Simulation summary

crystal, symmetry, case, method, remark, result, measured
Cd4SbB3O10, Cm, -3% biaxial strain in the (010) plane, rev-vdW-DF2, -, calculated band gap 1.77 eV, -
MnI2, C2/m, -1.6% uniaxial strain along [010], PBE, -, calculated band gap 1.15 eV, "MnI2 (P-3m1): band gap 4.4 eV (film, 1 layer, scanning tunnelling microscopy and spectroscopy)"
Ba2TiTaO6, P4/mmm, -, PBE, without LO-TO splitting, highest optical phonon frequency at Γ 633 cm-1, -
ordered Sc0.25Al0.75N, P3m1, -, LDA, -, calculated direct band gap 2.947 eV, -
HfSn2S5Se, -, "two-dimensional structure, -1.2% biaxial strain in its plane", PBE0@PBE, -, VBM depth below vacuum 6.91 eV, -
RuNiGeSi, P2_1/m, -, PBE, -, a-axis length 5.598 Å; lattice constant b 3.096 Å; c 6.355 Å; mass density 7.855 g/cm³; average distance from each atom to its closest neighbor 2.388 Å; lattice parameter β (conventional cell) 90.87 degrees, -
ordered AlAs0.5Sb0.5, P3m1, -, LDA+SOC, without LO-TO splitting, highest optical phonon frequency at Γ 359 cm-1, -
ordered EuS0.5Te0.5, R-3m, -, PBEsol, -, a-axis length 4.252 Å; c 21.14 Å; mass density 6.976 g/cm³; average distance from each atom to its closest neighbor 2.968 Å, -
fluorite TiO2, Fm-3m, -, PBEsol, -, bulk modulus B_0 268 GPa, "TiO2 (tetragonal): bulk modulus 206 GPa (293 K, polycrystal average from single-crystal data)"
ordered AlSe0.75S0.25, P3m1, -, PBE+D3(BJ), -, min. optical phonon freq. at Γ (imag. as negative) 23.08 cm-1, -
ordered In0.5Sc0.5N, R3m, on the lattice of InAlN2, WC, -, calculated band gap 1.81 eV, -
Li4TeO5, P-1, -, SevenNet-0 (machine-learned potential), -, mean atomic volume 9.6 Å³/atom, volume 9.12 Å³/atom (diffraction)
HfV, P-6m2, -, PBEsol, -, D(E) averaged from about 0.2 eV below to about 0.2 eV above E_F 1.412 states/eV per atom; average v_F 2.388 10⁵ m/s; spin polarisation near the Fermi level 45.88 %; maximum spin magnetic moment on a single atom 0.958 Bohr magnetons, -
PdNiAg2, Pmmm, -0.8% biaxial strain in the (010) plane, RPBE, -, mean atomic volume 15.9 Å³/atom, -
NaVSe2, R-3m, -, PBE, -, mean atomic volume 21.2 Å³/atom, -
Ga2AlBN4, Cm, -, PBEsol, -, formation enthalpy -0.76 eV atom⁻¹, -
Hf2TiVO8, P2/m, +4.5% shear strain between [001] and [010], PBE, -, net magnetization 0.08 μ_B/atom, -
BaIn2HfO6, P4/mmm, -, PBEsol, -, mass density 7.862 g/cm³; average distance from each atom to its closest neighbor 2.195 Å; a-axis length 4.017 Å; c 8.397 Å; avg. NN distance at the In site (6 neighbors) 2.077 Å, -
Li4YTaO6, C2, "+2.4% uniaxial strain along [100], other dimensions held", SevenNet-0 (machine-learned potential), -, energy relative to the unstrained structure 2.232 meV per atom; uniaxial stress (tension positive) 2.783 GPa, -
NbN, Fm-3m, -, PBE, doubtful, average v_F 8.162 10⁵ m/s, -
Pb4GeSn3, P2, -1% uniaxial strain along [001], r²SCAN, -, D(E) averaged from about 0.2 eV below to about 0.2 eV above E_F 0.152 states/eV per atom; energy relative to the unstrained structure 0.433 meV per atom; uniaxial stress (tension positive) -0.316 GPa, -
zinc-blende SiGe, F-43m, -1.6% biaxial strain in the (110) plane, PBEsol, -, calculated band gap 0.21 eV, "Si0.5Ge0.5 (alloy, amorphous): optical gap 1.45 eV (film, hydrogenated a-Si,Ge:H, about 50 at.% Ge, glow discharge, Tauc plot)"
L10 FePt, P4/mmm, +1% biaxial strain in the (001) plane, SCAN, -, net magnetization 1.77 μ_B/atom, unstrained FePt (P4/mmm): net moment 1.7 μB/atom
LuAg2MnO4, C2/m, -, SevenNet-0 (machine-learned potential), -, min. optical phonon freq. at Γ (imag. as negative) -192.2 cm-1, -
SnZr5N8, F-43m, -, PBE, -, calculated direct band gap 0.945 eV, -
NaLiBa2Pd2H6, P-3m1, -, PBE+SOC, -, formation enthalpy -0.53 eV atom⁻¹, -
zinc-blende BaS, -, -, PBEsol, -, mass density 3.350 g/cm³; average distance from each atom to its closest neighbor 3.010 Å; a-axis length 6.951 Å; minimum Ba–neighbor distance d_min 3.010 Å, "BaS (cubic, Fm-3m): density 4.33 g/cm³ (theoretical density)"
BiSbTe3, -, two-dimensional structure, rSCAN, -, harmonic average of the effective mass of holes over crystal directions 0.245 mₑ, -
TiTa2V5C4, P3m1, -, SevenNet-l3i5 (machine-learned potential), -, C44 71.46 GPa; isotropic Poisson ratio (VRH) 0.329; v_L (polycrystal) 6.095 km/s; isotropic aggregate V_S 3.077 km/s; Debye temperature derived from elastic moduli 447.6 K, -
ordered PbHgS1.5Se0.5, R3m, -, MACE-MPA-0 (machine-learned potential), -, mean atomic volume 32.7 Å³/atom, -
TiWO5, Amm2, +3.6% biaxial strain in the (001) plane, PBE, "doubtful: the average over energy may be far from the value at the Fermi level itself, and can even change the other way", D(E) averaged from about 0.2 eV below to about 0.2 eV above E_F 0.087 states/eV per atom, -
AgCrS2, R3m, -2% uniaxial strain along [0001], r²SCAN, -, mean ε_trans 0.721 %, -